## trigonal calcium gold tin germanide (Ca<sub>3</sub>AuSn<sub>3</sub>Ge<sub>2</sub>) in P31m, neutral missing Sn atom (v<sub>Sn</sub>), 27-atom supercell, elemental reference states
DFT-LDA results
remark: doubtful: it includes the strain energy of another functional's geometry
formation energy E<sub>f</sub>: 1.1 eV

## orthorhombic hafnium molybdenum nitride (HfMoN<sub>2</sub>) in Pnma, (100)-oriented surface, t<sub>film</sub> = 10.9 Å
BLYP results
work function φ: 3.7 eV

## černýite (Cu<sub>2</sub>CdSnS<sub>4</sub>)
HSE06 hybrid DFT results
remark: doubtful
theoretical maximum gap around the Fermi energy: 1.013 eV
experiment: optical gap = 1.37 eV

## orthorhombic Co<sub>21</sub>NiPt<sub>2</sub> intermetallic in Immm
SevenNet-l3i5 (machine-learned potential) results
compression modulus: 167 GPa

## orthorhombic Ba<sub>6</sub>Au<sub>2</sub>Al intermetallic in Fmmm, (100)-oriented surface, t<sub>film</sub> = 5.7 Å
HSE06 hybrid DFT results
work function φ: 2.4 eV

## rhombohedral potassium scandium thallium bromide (K<sub>2</sub>ScTlBr<sub>6</sub>) in R3, neutral Ne interstitial (Ne<sub>i</sub>), cell size N<sub>atoms</sub> = 30
r2SCAN meta-GGA results
greatest distance moved by any host atom: 1.810 Å

## Ag<sub>2</sub>In intermetallic, (101) thin film, t<sub>film</sub> ≈ 8 Å, surface ∥ parent {610}_cubic, outermost In → Au
DFT (PBEsol) results
work function φ: 4.6 eV

## trigonal Ge<sub>3</sub>Si<sub>7</sub>C<sub>2</sub> in P3m1, neutral missing Si atom (v<sub>Si</sub>) (site 7 of 7), 48-atom supercell, elemental reference states
HSE06 hybrid DFT results
remark: doubtful: it includes the strain energy of another functional's geometry
formation energy E<sub>f</sub>: 3.7 eV

## orthorhombic gallium indium arsenide (GaInAs<sub>2</sub>) in Pmc2<sub>1</sub>, (110)-oriented surface, t<sub>film</sub> = 3.6 Å
PET-OMat-S (machine-learned potential) results
surface formation energy: 0.4 J/m2

## monoclinic SrAlSiN<sub>3</sub> in P2<sub>1</sub>, neutral Si antisite on the Al site (Si<sub>Al</sub>), 48-atom supercell, elemental reference states
HSE06 hybrid DFT results
remark: doubtful: it includes the strain energy of another functional's geometry
formation energy E<sub>f</sub>: 3.2 eV

## tetragonal CaPd<sub>4</sub>Bi<sub>2</sub> intermetallic in P4<sub>2</sub>/mnm
HSE06 hybrid DFT results
N(E) within ~0.4 eV of E<sub>F</sub>: 0.397 states/eV per atom

## tetragonal calcium manganese antimonide (CaMnSb<sub>2</sub>) in P4/nmm, (101)-oriented surface, t<sub>film</sub> = 7.9 Å
r2SCAN meta-GGA results
remark: not the ground state
N(E) within ~0.2 eV of E<sub>F</sub>: 0.330 states/eV per atom
near-E<sub>F</sub> spin polarization: 42.76 %
largest on-site spin moment: 3.403 μ_B

## hexagonal CaPtSn intermetallic in P-62m, (10-10)-oriented surface, t<sub>film</sub> = 12.7 Å
DFT (PBEsol) results
work function φ: 3.1 eV

## trigonal magnesium lanthanum nickel silicide (MgLaNi<sub>2</sub>Si<sub>2</sub>) in P-3m1
DFT (PBEsol) results
compression modulus: 110 GPa

## trigonal Mg<sub>3</sub>Cd<sub>3</sub>S<sub>4</sub>Te<sub>2</sub> in P3m1
B3LYP results
theoretical maximum gap around the Fermi energy: 1.230 eV
theoretical energy separation between the highest filled and lowest empty states: 1.230 eV

## orthorhombic Sc<sub>3</sub>Rh intermetallic in Pnma, Ti atom occupying a Sc lattice site (Ti<sub>Sc</sub>) (12-fold site), 1/24 substitution
r2SCAN meta-GGA results
ΔE<sub>sub</sub>: 0.6 eV

## tetragonal silver cadmium gallium selenide (AgCd<sub>2</sub>GaSe<sub>4</sub>) in I-42m, (100)-oriented surface, t<sub>film</sub> = 6.0 Å
MACE-MPA-0 (machine-learned potential) results
surface formation energy: 0.5 J/m2

## Fr₂AgInCl₆ in Fm3̄m, neutral missing In atom (v_{In}), 40 atoms/cell
r2SCAN meta-GGA results
remark: doubtful: the moment doesn't fit the electron count, so bands are partly filled on this k-mesh
total magnetic moment per cell: 2 μ_B
largest on-site spin moment: 0.255 μ_B

## monoclinic Lu<sub>2</sub>GeSiO<sub>7</sub> in Cm
HSE06 hybrid DFT results
theoretical maximum gap around the Fermi energy: 6.145 eV
theoretical energy separation between the highest filled and lowest empty states: 6.145 eV

## tetragonal LaRh<sub>2</sub>B<sub>2</sub>N in I4/mmm
r2SCAN meta-GGA results
N(E) within ~0.4 eV of E<sub>F</sub>: 0.166 states/eV per atom

## cubic BaZrO<sub>3</sub> in Pm-3m, Ir atom occupying a Zr lattice site (Ir<sub>Zr</sub>), 1/8 substitution
DFT (PBEsol) results
ΔE<sub>sub</sub>: 8.4 eV

## monoclinic NaCu<sub>2</sub>H<sub>2</sub>Se<sub>2</sub>O<sub>10</sub> in C2/m, neutral missing O atom (v<sub>O</sub>) (site 2 of 4), cell size N<sub>atoms</sub> = 34
B1WC results
theoretical maximum gap around the Fermi energy: 0.928 eV
theoretical energy separation between the highest filled and lowest empty states: 0.000 eV
total magnetic moment per cell: 2 μ_B
largest on-site spin moment: 0.550 μ_B

## RbSO4F in P-1, P substituting for O (site 4 of 4), 1 in 16
r2SCAN meta-GGA results
total magnetic moment per cell: 1 μ_B
largest on-site spin moment: 0.209 μ_B

## trigonal lanthanum rhodium antimonide (La<sub>6</sub>RhSb<sub>2</sub>) in P31m, Pb atom occupying a Sb lattice site (Pb<sub>Sb</sub>), 1/6 substitution
PET-OMAD-S (machine-learned potential) results
ΔE<sub>sub</sub>: 1.3 eV

## Mg8PSe7 in Immm, close pair
DFT (PBEsol) results
pair interaction energy E<sub>int</sub> (negative values indicate attraction): -1.129 eV

## triclinic Au<sub>2</sub>Cu<sub>13</sub> intermetallic in P-1
DFT (PBEsol) results
mean atomic volume: 12 Å³ per atom

## orthorhombic niobium molybdenum silicide (NbMo<sub>2</sub>Si<sub>6</sub>) in C222, vanadium atom occupying a Mo lattice site, 1/8 substitution
optB88-vdW results
remark: doubtful: the average over energy may be far from the value at the Fermi level itself, and can even change the other way
N(E) within ~0.4 eV of E<sub>F</sub>: 0.293 states/eV per atom

## Ti2TaMoAl8 in Pmm2, Zn substituting for Al (site 3 of 8), 1 in 16
DFT (PBEsol) results
ΔE<sub>sub</sub>: 0.3 eV

## orthorhombic lanthanum silicide (LaSi) in Cmcm
rMS-RPBEl results
mean atomic volume: 26 Å³ per atom
experiment: LaSi (Pnma): volume = 25.16 Å³/atom (diffraction)

## trigonal Ti<sub>3</sub>CAsN in P-3m1, S atom occupying a N lattice site (S<sub>N</sub>), 1/8 substitution
DFT (PBEsol) results
N(E) within ~0.4 eV of E<sub>F</sub>: 0.430 states/eV per atom

## LaYSbBi in R3m, Zr substituting for La, 14.3% Zr
DFT (PBEsol) results
N(E) within ~0.4 eV of E<sub>F</sub>: 0.221 states/eV per atom

## InGa3Al4Sb4As4 in P1
DFT-LDA results
remark: doubtful: it includes the strain energy of another functional's geometry
mixing energy relative to InGa<sub>3</sub>Al<sub>4</sub>As<sub>8</sub> and InGa<sub>3</sub>Al<sub>4</sub>Sb<sub>8</sub> in the C2 structure: 30.30 meV per atom